Simulation summary

compound & symmetry & system & method & remark & result & experimental value \\
\hline
rock-salt CdS & Fm-3m & +1.5% uniaxial strain along [001] & PBEsol+D3(BJ) & - & softest optical mode frequency at q = 0 (negative if unstable) 131.0 cm^-1 & - \\
AuPd2V & #123 & +1.5% uniaxial strain parallel to [100] & DFT-PBEsol & without LO-TO splitting & ω_max(Γ) 273 cm^-1 & - \\
ordered AlP0.5As0.5 & #156 & under biaxial strain of -1.2% in the (0001) plane & DFT-PBEsol & - & volume per atom 21.3 Å³/atom & - \\
orthorhombic lanthanum yttrium oxide & #62 & - & DFT-PBEsol & - & calculated Eg 4.37 eV & - \\
ScCu2Ga & P4/mmm & - & DFT-PBEsol & - & ΔHf -0.21 eV atom⁻¹ & - \\
TaNi6Cd & P4/mmm & - & DFT-HSE06 & - & density of states within about 0.2 eV of the Fermi energy 0.472 states/eV per atom & - \\
GeO9Si3Sn & #5 & - & HISS & - & transverse elastic wave velocity in the polycrystal 3.970 km s⁻¹; elastic-constant Debye temperature TD 581.1 K & - \\
Ge2InTe3 & #164 & - & DFT-r2SCAN & - & ρ0λ along c 19.54 10⁻¹⁶ Ω m² & - \\
Ni4SnZr & #216 & fixed ZrNi4Zn cell & DFT-r2SCAN & - & avg. NN distance rNN 2.508 Å; average distance from the Sn site to its 16 nearest neighbors 2.813 Å & - \\
Mg4SSe2Te & #115 & - & PET-OMat-S (machine-learned potential) & without LO-TO splitting & ω_max(Γ) 330 cm^-1 & - \\
cubic perovskite BaMoO3 & Pm-3m & +1% uniaxial strain along [001] & DFT-PBEsol & - & volume per atom 12.9 Å³/atom & - \\
TaWRu6 & P4/mmm & - & AM05 & - & volume per atom 14.0 Å³/atom & - \\
FeIr2Ta & #119 & fixed CrFeIr2 cell & PET-OMat-S (machine-learned potential) & - & softest optical mode frequency at q = 0 (negative if unstable) 162.3 cm^-1 & - \\
AuSn & I4/mmm & - & optB88-vdW & - & volume per atom 24.0 Å³/atom & AuSn (P63/mmc): volume 22.35 Å³/atom (diffraction) \\
ILi2O6Y & #148 & - & DFT-r2SCAN & - & unit-cell parameter a 5.137 Å; unit-cell parameter c 15.16 Å; density ρ 4.682 g/cm3; avg. NN distance rNN 1.933 Å; min. Li–1NN distance 1.964 Å; longest Li–neighbour distance in the first coordination sphere 1.964 Å & - \\
Co3CuTi4 & #47 & - & vdW-DF2 & - & net spin moment 0.23 μ_B/atom & - \\